ordered Ge0.625Si0.375 (#160), uniaxially strained by +0.75% along [0001] by DFT (LDA) → mean atomic volume 22 Å3/atom
Ca2NF (#164) by PBE+D3 → mean atomic volume 16 Å3/atom
Zr2CSn MAX phase (P63/mmc), +0.8% uniaxial strain along [11-20] by DFT-r2SCAN → mean atomic volume 18 Å3/atom
ZrAlLuO5 (#38), under 6 GPa pressure by MACE-MPA-0 (machine-learned potential) → mean atomic volume 13 Å3/atom
SnCaO2 (#99) by DFT-PBE → mean atomic volume 19 Å3/atom
Ge5Si6C5 (#8), under 4 GPa pressure by DFT (LDA) → mean atomic volume 14 Å3/atom
CrBaSiO5 (#15) by PBE+U → mean atomic volume 13 Å3/atom
Sn3TaSe8 (#10), +0.5% biaxial strain parallel to (010) by r2SCAN+D3(BJ) → mean atomic volume 26 Å3/atom
alpha-quartz-type FePO4, -1% biaxial strain parallel to (11-20) by DFT-PBEsol (remark: not the ground state) → mean atomic volume 14 Å3/atom; vs observed: unstrained FePO4 (P3121): volume 13.62 Å³/atom (173 K, diffraction)
CuPt-ordered Ga2PAs (R3m) by SCAN → mean atomic volume 22 Å3/atom
SnInAu2Ni (#156), under 4.5 GPa pressure by PET-MAD-S 1.6 (machine-learned potential) → mean atomic volume 19 Å3/atom
SnHfO4 (#166) by vdW-DF-cx → mean atomic volume 11 Å3/atom